Within r²SCAN+rVV10, AlCuTe₂ (No. 122) is found to have a mean atomic volume of 27.0 Å³/atom.
ScSm₃O₆ (No. 148) was studied in r²SCAN (remark: 4f moments left out), where its total magnetic moment per atom equals 0.00 μB/atom.
Within r²SCAN, Bi₂SnPt₃ (No. 63) is found to have a crystal density of 14.02 g cm⁻³, an E_hull (compound itself excluded from the hull) of 16 meV atom⁻¹, an atomisation energy per atom of 4.52 eV per atom and a D(EF) of 0.42 per eV per atom.
AlZn₂CuSe₄ (No. 121) was studied in HSE, where its calculated direct gap Eg^dir equals 2.30 eV.
Pt₈Ti (No. 139) was studied in r²SCAN, where its rigidity modulus equals 91 GPa and its Young modulus equals 245 GPa.
Ga₂Ag₁₃ (No. 2) was studied in r²SCAN, where its rigidity modulus equals 24 GPa and its Young modulus equals 67 GPa.
Mo₁₁Hf₆AuO₄₈ (No. 1) was studied in HSE, where its calculated direct gap Eg^dir equals 2.23 eV.
Within HSE, ZnAlSbTe (R3m) is found to have a mean atomic volume of 29.2 Å³/atom.
Within r²SCAN, Os₂YSi₂ (No. 139) is found to have a rigidity modulus of 93 GPa and a Young modulus of 236 GPa.
Within r²SCAN, LiSbO₃ (No. 148) is found to have a total magnetic moment per atom of 0.00 μB/atom.
Within DFT-LDA, a Mg₅SrGe₂(103) slab (No. 71) is found to have an electron work function of 4.03 eV.
Within r²SCAN, Mn₂LaGe₂ (No. 139) is found to have a mean atomic volume of 19.8 Å³/atom.
Within r²SCAN+rVV10, IrO2 (Pa-3) is found to have a mean atomic volume of 9.6 Å³/atom. Measurements on IrO2 (P42/mnm) find a volume of 10.68 Å³/atom (diffraction).
Ba₆SrZrB₆O₁₈ (No. 148) was studied in r²SCAN+rVV10, where its mean atomic volume equals 14.4 Å³/atom.
Within r²SCAN, In₂Ba₄Te₂Se₅ (No. 127) is found to have a bulk modulus of 31 GPa.
Within HSE, orthorhombic LaGaO3 (Pnma) is found to have a calculated electronic band gap of 5.45 eV. Measurements on it find a band gap of 4.4 eV (orthorhombic perovskite).
TaZr₃ScC₅ (No. 160) was studied in r²SCAN, where its rigidity modulus equals 169 GPa and its Young modulus equals 406 GPa.
Within GGA-PBEsol, a Ru₂ZrY(211) slab (No. 123) is found to have an electron work function of 3.46 eV.
Within r²SCAN+rVV10, SnAg₅Mg₂ (No. 123) is found to have a bulk modulus of 87 GPa.
a HgGdCsTe₃(100) slab (No. 63) (atoms: as cut, against: InP) was studied in HSE06, as a correction to r²SCAN+rVV10 (remark: a learned potential puts a cut that couldn't be used 0.06 J/m² lower), where its ionisation energy calculated with HSE06 equals 4.58 eV and its electron affinity (EA) from the HSE06 hybrid functional equals 2.84 eV.
Pt₃Lu₇ (No. 186) was studied in r²SCAN, where its mean atomic volume equals 24.8 Å³/atom.
Within a search for surface states (r²SCAN), Al3O3(PO4) (R3m) (face: (1 1 0), atoms: as cut) (remark: a learned potential puts a cut that couldn't be used 0.41 J/m² lower) is found to have a calculated energy range of the band gap covered by surface states of 5.12 eV, a calculated intrusion of filled surface bands into the bulk gap of 0.72 eV and a calculated in-gap extent of unoccupied surface states below the bulk CBM of 4.40 eV.
Within r²SCAN, W₂RbO₆ (No. 160) is found to have a mean atomic volume of 15.2 Å³/atom.
Within r²SCAN+rVV10, Ga₃AuNa (No. 107) is found to have a mean atomic volume of 19.4 Å³/atom.
Ca₆GeO₈ (No. 225) was studied in HSE, where its calculated electronic band gap equals 4.37 eV.
Rh₃Si₄ (No. 62) was studied in r²SCAN, where its mean atomic volume equals 14.2 Å³/atom.
a Sc₇La₈SbO₂₄(201) slab (No. 2) was studied in r²SCAN (remark: perhaps lowered by a distortion), where its specific surface energy equals 1.04 J/m².
a SnAl₂Te(100) slab (No. 122) was studied in r²SCAN+rVV10, where its specific surface energy equals 0.68 J/m².
a ReNb₃Zr₂(011̄2) slab (No. 166) was studied in r²SCAN, where its specific surface energy equals 2.45 J/m².
a Pd₅BaSi₂(100) slab (No. 71) was studied in r²SCAN, where its specific surface energy equals 1.08 J/m².
Within r²SCAN, a CuBa₂O₂Cl(101̄7) slab (No. 166) is found to have a specific surface energy of 0.47 J/m².
Ca3Al2P4 (C2/c) (carriers: electrons) was studied in HSE06 with spin-orbit coupling where it matters, over all directions, where its conduction-band effective mass equals 0.81 m_e.